Simulation summary

Compound  Space group  Case  Functional  Remark  Result  lab value
NaLaTi2O6  R3  -  vdW-DF-C09  doubtful  mean electron mass 0.88 electron masses  -
cubic perovskite NbBaO$_3$  Pm$\bar{3}$m  -  r²SCAN  -  energy of formation -3.12 eV per atom  -
AlKSiO$_4$  I$\bar{4}$  -  r²SCAN  -  volume 15.4 Å³ per atom  AlKSiO4 (P63): volume 14.35 Å³/atom (diffraction)
SrLi$_4$Sb$_2$  R$\bar{3}$m  +3% shear strain between [1-100] and [0001]  HSE06  -  calculated band gap 1.07 eV  -
V$_2$NbC$_2$  R$\bar{3}$m  -  HSE06  -  density of states within about 0.2 eV of the Fermi level 0.360 states/eV per atom  -
Al$_4$Ir$_2$MoNb  P$\bar{4}$m2  -  PET-OMat-S (machine-learned potential)  -  volume 15.3 Å³ per atom  -
Ar  Pm$\bar{3}$n  at 1.5 GPa  HSE06+D3  -  calculated smallest direct gap 10.17 eV  Ar (fcc, Fm-3m) at ambient pressure: band gap 14.2 eV
AlGa$_3$AsN$_3$  Pm  -  MACE-MPA-0 (machine-learned potential)  -  energy of formation -0.37 eV per atom  -